hexagonal SbTaS₄ [P-6m2] | rVV10 (remark: without LO-TO splitting) | top zone-centre optical mode: 370 cm-1
Au2Pb [Fd-3m], +1.6% biaxial strain in the (001) plane | LDA (remark: doubtful: the k-mesh, or the interpolation on it, may be too coarse) | E_strain: 3.938 meV/atom | average of the two in-plane principal stresses (tension taken as positive): 1.903 GPa
orthorhombic Rb₅LiS₆ [Amm2] | PBE (remark: doubtful) | directionally averaged hole effective mass (harmonic mean): 3.929 m_0
tetragonal CdFeO₂ [P4/mmm], on the lattice of CaFeO2 | PBEsol | nearest-neighbor distance averaged over all atoms: 2.035 angstrom | mean Cd-site bond distance (CN = 8): 2.466 angstrom
alpha-magnesium sulfate | r²SCAN | theoretical bandgap energy: 6.65 eV
monoclinic TiIr₃O₈ [P2/m] | SevenNet-0 (machine-learned potential) | isotropic shear modulus μ (Hill approximation): 67.68 GPa | Hill-averaged Young's modulus: 185.7 GPa
HfZr3C4 [P4/mmm], -1% biaxial strain in the (001) plane | PBEsol | atomic volume: 12.4 Å^3/atom
tetragonal CoAgCu₂ [P4/mmm], at 5 GPa | PBE | net spin moment: 0.40 μ_B/atom
hexagonal ZrReB₄ [P-6m2] | LDA | mass density: 9.239 g/cc | nearest-neighbor distance averaged over all atoms: 1.940 angstrom | cell length a: 3.023 angstrom | c lattice constant: 14.57 angstrom | mean Zr-site bond distance (CN = 10): 2.492 angstrom
trigonal YScLa₂O₆ [P-3m1] | MACE-MPA-0 (machine-learned potential) | elastic stiffness constant C44: 34.76 GPa | ν_VRH: 0.407
B1 aluminum nitride | PBE+D3(BJ) | theoretical bandgap energy: 4.69 eV; vs experimental value: AlN (phase not stated): band gap = 6.2 eV (extrapolated to 0 K, Varshni fit)
monoclinic CrMn₂Se₃ [C2/m] | HSE06 | net spin moment: 0.17 μ_B/atom
monoclinic ordered Hg₀.₆₂₅Zn₀.₃₇₅S₀.₅Se₀.₅ [Cm] | r²SCAN | atomic volume: 25.2 Å^3/atom
BSb (boron antimonide), nanosheet | r2SCAN+rVV10 | E_vac − E_VBM: 4.67 eV
LiF (lithium fluoride), +1.6% uniaxial strain along [001] | PBEsol | atomic volume: 8.1 Å^3/atom; vs experimental value: unstrained LiF (Fm-3m): volume = 8.17 Å³/atom (diffraction)
vacancy-ordered double perovskite rubidium hexachlorostannate | PBEsol | atomic volume: 28.6 Å^3/atom; vs experimental value: volume = 28.94 Å³/atom (diffraction)
tetragonal SrPbTi₂O₆ [I-42m] | PBE | formation energy per atom: -2.73 eV atom⁻¹
hexagonal Mo₂Ga [P6₃/mmc] | PBE | density of electronic states g(E) within roughly 0.2 eV on either side of the Fermi level: 0.863 states/eV per atom | direction-averaged ωp: 4.402 eV | bare in-plane plasma frequency ωp,ab: 4.655 eV | c-axis Drude plasma frequency: 3.848 eV | directionally averaged resistivity–mean free path product: 9.871 10⁻¹⁶ Ω m² | basal-plane ρλ: 8.560 10⁻¹⁶ Ω m²
tetragonal MnZnO₂ [I4₁/amd] | PBE | net spin moment: 1.24 μ_B/atom
HfZrNb2N4 [Pmm2] | PBEsol | density of electronic states g(E) within roughly 0.2 eV on either side of the Fermi level: 0.426 states/eV per atom
wurtzite ZnSe [P63mc] | PBE+D3(BJ) | cell length a: 3.993 angstrom | c lattice constant: 6.571 angstrom | mass density: 5.283 g/cc | nearest-neighbor distance averaged over all atoms: 2.451 angstrom | min. NN distance for Zn: 2.451 angstrom; vs experimental value: a = 4 Å (wurtzite, metastable phase), density = 5.26 g/cm³ (wurtzite, 300 K)
GaB2N2P [P3m1] | rev-vdW-DF2 | atomic volume: 9.5 Å^3/atom
SiPH₆F, nanosheet | PBE0@PBE (remark: doubtful) | electron affinity: 1.54 eV
rhombohedral MgNi₄S₆ [R-3] | SCAN | density of electronic states g(E) within roughly 0.4 eV on either side of the Fermi level: 0.579 states/eV per atom